Computed values

1. monoclinic Pb4 Se5 Sn1 (#12): PBEsol (remark: without LO-TO splitting) highest-frequency Γ mode without LO–TO splitting 137 1/cm [measured: Pb0.8Sn0.2Se (alloy, Fm-3m): highest zone-centre phonon = 49 cm⁻¹ (film, 300 K, infrared reflectance)]
2. tetragonal As2 Ni1 Pd1 Zn2 (#115), +1.5% uniaxial strain along [100], other dimensions held: PBEsol theoretical bandgap 0.00 eV
3. tetragonal Ag1 Al1 O4 Si1 (#82): PBEsol lowest q = 0 optical phonon frequency ν_opt (minus sign if imaginary) 77.03 1/cm, mean high-frequency relative permittivity 3.077, static refractive index n(0) averaged over directions 1.754, optical birefringence (extraordinary minus ordinary) -0.004
4. LaAuO3 (Ama2): revPBE0 lowest q = 0 optical phonon frequency ν_opt (minus sign if imaginary) 95.90 1/cm
5. rhombohedral I5 In4 Li1 (#166): r2SCAN (remark: without LO-TO splitting) highest-frequency Γ mode without LO–TO splitting 207 1/cm
6. orthorhombic Cu1 V3 (#65), at 5 GPa: HSEsol lowest q = 0 optical phonon frequency ν_opt (minus sign if imaginary) 88.72 1/cm
7. rhombohedral C1 Hf2 S1 (#160): PET-OMat-S (machine-learned potential) G_VRH 125.9 GPa, Young's modulus (Voigt–Reuss–Hill average) 304.9 GPa, second-order elastic constant C11 327.5 GPa, second-order elastic constant C12 95.19 GPa, second-order elastic constant C13 101.0 GPa, second-order elastic constant C33 333.8 GPa
8. monoclinic Cd3 Si2 Sn2 Sr2 Zn1 (#5), on the lattice of Sr2ZnCd3Ge2Si2: PET-OMat-S (machine-learned potential) lowest q = 0 optical phonon frequency ν_opt (minus sign if imaginary) -53.37 1/cm
9. hexagonal Rh1 Ru2 (#187): HSEsol lowest q = 0 optical phonon frequency ν_opt (minus sign if imaginary) 88.37 1/cm
10. orthorhombic Al2 Ga1 N3 (#71), -2.4% uniaxial strain along [010], other dimensions held: HSE06 theoretical minimum vertical band gap 4.351 eV [measured: Al2 Ga1 N3 (alloy, P63mc): band gap = 4.87 eV (film, optical transmittance and reflectance)]
11. tetragonal Al3 Ge3 Ni4 Ru2 (#139): PBEsol ΔHf -0.44 eV per atom
12. rhombohedral Al4 As1 In1 Sb4 (#160): PET-OMAD-S (machine-learned potential) ΔHf -0.14 eV per atom
13. cubic Hf2 V1 W1 (#225): PBEsol incompressibility 151 GPa
14. orthorhombic C1 Ge3 Si2 Sn2 (#38), -4.5% uniaxial strain along [001], other dimensions held: HSE06 theoretical bandgap 0.00 eV
15. tetragonal Ag1 Al1 Cd1 Mn1 O4 (#82): HSE06 net spin moment 0.62 μ_B/atom
16. monoclinic Bi1 Na2 Se4 Y1 (#10): r2SCAN+D3(BJ)-ATM ΔHf -1.44 eV per atom
17. A7 Sb: HSE12s theoretical bandgap 0.00 eV [measured: Sb (amorphous): band gap = 0.1 eV]
18. tetragonal Cr1 Ni8 V1 (#83), +2.4% biaxial strain in the (001) plane: mBEEF density of states N(E) averaged over approximately EF ± 0.2 eV 1.139 states/eV per atom, E_strained − E_unstrained 8.553 meV per atom, average in-plane normal stress (+ tensile, − compressive) 4.825 GPa
19. LaIrH6 (R-3m), +1.2% biaxial strain in the (11-20) plane: r2SCAN (remark: without LO-TO splitting) highest-frequency Γ mode without LO–TO splitting 2149 1/cm
20. monoclinic Si4 Ti1 W1 Zr2 (#6): HISS+SOC theoretical bandgap 0.00 eV
21. Sn6S3Te2Se (Cm): PBEsol mean bond length at the Te site for 6-fold coordination 3.105 Å, mean bond length at the Se site for 6-fold coordination 3.004 Å
22. NbAu (P21/m): r2SCAN avg. NN distance at the Nb site (12 neighbors) 2.935 Å
23. ZnHg3Se4 (Cm): Stillinger-Weber (force field) incompressibility 56 GPa
24. tetragonal As1 La2 O2 Sb1 Zn2 (#99), +2.4% biaxial strain in the (001) plane, other dimensions held: GAM (remark: without LO-TO splitting) highest-frequency Γ mode without LO–TO splitting 345 1/cm
25. tetragonal Al2 Ni1 Pt1 (#123): PBEsol volume per atom 13.0 Å3/atom
26. Zn2SnSe2S2 (C2): PBEsol volume per atom 23.4 Å3/atom
27. triclinic Ag3 Cu1 Se6 Si2 (#1), at 0.5 GPa: HSE06 a-axis lattice constant 6.588 Å, b-axis length 7.019 Å, c 7.041 Å, density 5.343 g/cm³, nearest-neighbor distance averaged over all atoms 2.362 Å, shortest Se–X distance (X in the first shell) 2.219 Å
28. orthorhombic Co1 Ir1 Mn1 Sn1 (#47): PBEsol (remark: without LO-TO splitting) highest-frequency Γ mode without LO–TO splitting 248 1/cm
29. monoclinic Ge6 S1 Se2 Te3 (#5): TASK (remark: doubtful) average electron effective mass 0.21 m_0
30. tetragonal Cd1 Mg1 P4 Si2 (#82): r2SCAN hole effective mass (harmonic mean over directions) 0.368 m_0
31. cubic Cr1 V1 (#221): PBEsol theoretical bandgap 0.00 eV
32. orthorhombic Al1 Cu1 Mg1 (#74), at 10 GPa: optB88-vdW theoretical bandgap 0.00 eV